formula; space group; system; functional; remark; result; experiment
WCrSi4; C2/m; Co substituting for Cr, 1 in 6; GGA-PBEsol; -; substitution energy 1.08 eV; -
Al2S3; Cc; N substituting for S (site 3 of 3), 1 in 18; PET-OMat-S (machine-learned potential); -; substitution energy 2.30 eV; -
NbS4W; Pm, no. 6; sheet, 1L; rev-vdW-DF2; -; enthalpy of formation -1.06 eV atom⁻¹; -
1T-Te2V; P-3m1, no. 164; sheet, 2-layer-thick film; r²SCAN+D3(BJ); -; energy of cleavage 0.45 J m⁻²; -
SSeSn; P3m1, no. 156; phosphorus atom occupying a selenium lattice site (site 2 of 3), sublattice concentration 1/12; LAK; doubtful: it includes the strain energy of another functional's geometry; substitution energy 2.07 eV; -
BiBr2S2Sb; Pmn2_1, no. 31; -; PBE+D3; doubtful: it includes the strain energy of another functional's geometry; excess enthalpy over a mechanical mixture of Pnma SbSBr and Pnma BiSBr -1.048 meV/atom; -
spinel S4Y2Zn; -; neutral yttrium on the zinc site, relative to the pure elements, supercell of 28 atoms; DFT-LDA; doubtful: it includes the strain energy of another functional's geometry; ΔEf -2.98 eV; -
MnO6V2; C2/m, no. 12; neutral missing oxygen atom (site 3 of 3), calculated in a cell of 27 atoms; PBEsol+U; -; "cell spin magnetic moment 15 μ_B; max. atomic spin moment ms 4.514 μ_B"; -
Cl3LiN3Na2Sc3; Cm, no. 8; -; GGA-PBEsol; -; "mean bond length at the Na site for 6-fold coordination 2.660 Å; mean bond length at the Li site for 6-fold coordination 2.467 Å"; -
Al3Cu2; P-3m1, no. 164; indium atom occupying a copper lattice site, sublattice concentration 1/12; WC; doubtful: it includes the strain energy of another functional's geometry; substitution energy 2.40 eV; -
tetradymite-type Bi2Se2Te; -; -; PBE+D3(BJ); -; calculated smallest direct gap 0.512 eV; Bi2Se2Te (alloy, R-3m): band gap = 0.25 eV (ARPES at 10-80 K)
CdHgSeTe(11-20) surface; P3m1, no. 156; thickness t = 4.6 Å; DFT-LDA; -; calculated E_gap 1.69 eV; -
C2NbTa; C2/m, no. 12; -; r²SCAN; -; average volume per atom 11.2 Å3/atom; -
Ga3AlO6; R3; neutral Al-on-Ga antisite (site 3 of 3), 40-atom cell; GGA-PBE; -; "calculated largest energy gap near the Fermi level 3.078 eV; calculated gap between the highest occupied and lowest unoccupied levels 3.078 eV"; Al0.5Ga1.5O3 (alloy, monoclinic beta, C2/m): band gap = 5.15 eV (film, XPS energy loss onset)
SrCl2; Pnnm; (010) surface, 13.3 Å film; GGA-PBEsol; -; E_vac − E_VBM 7.53 eV; -
Al3As5Ga2(11-20) surface; Cm, no. 8; thickness t = 4.0 Å; r²SCAN; -; "average distance from each atom to its closest neighbor 2.386 Å; z_max − z_min of the slab's atomic positions 2.467 Å; minimum distance between any two atoms 2.383 Å"; -
Co3Se4; -; (001) film, about 11 Å thick, with sulfur in place of the outermost selenium; DFT-LDA; -; DOS within ~0.2 eV of EF 0.930 states/eV per atom; -
InGaZnO4; R3m; neutral Ga-on-Zn antisite, 28-atom cell, from the pure elements; vdW-DF-cx; doubtful: it includes the strain energy of another functional's geometry; ΔEf 0.19 eV; -
Pb3ZrTi2O9; P4mm; neutral Ti vacancy (site 2 of 2), 30-atom cell; r²SCAN+rVV10; doubtful: the moment doesn't fit the electron count, so bands are partly filled on this k-mesh; "cell spin magnetic moment 1.16 μ_B; max. atomic spin moment ms 0.684 μ_B"; -
CsF6Sb(11-20) surface; R-3, no. 148; thickness t = 11.3 Å; optB88-vdW; -; conduction band minimum below the vacuum level 5.33 eV; -
ZrTiGe2; Amm2; (010) surface, 3.9 Å film; GGA-PBE; -; E_vac − EF 3.95 eV; -
C2SiW; R3m, no. 160; -; WC; doubtful: it includes the strain energy of another functional's geometry; enthalpy of formation 0.30 eV atom⁻¹; -
BaSrO2; P4/mmm; (110) surface, 10.7 Å film; GGA-PBEsol; -; E_vac − E_VBM 3.07 eV; -
HfO8Ti3; Immm, no. 71; bismuth atom occupying a titanium lattice site (site 2 of 2), sublattice concentration 1/9; GGA-PBEsol; -; "calculated largest energy gap near the Fermi level 0.526 eV; calculated gap between the highest occupied and lowest unoccupied levels 0.000 eV"; -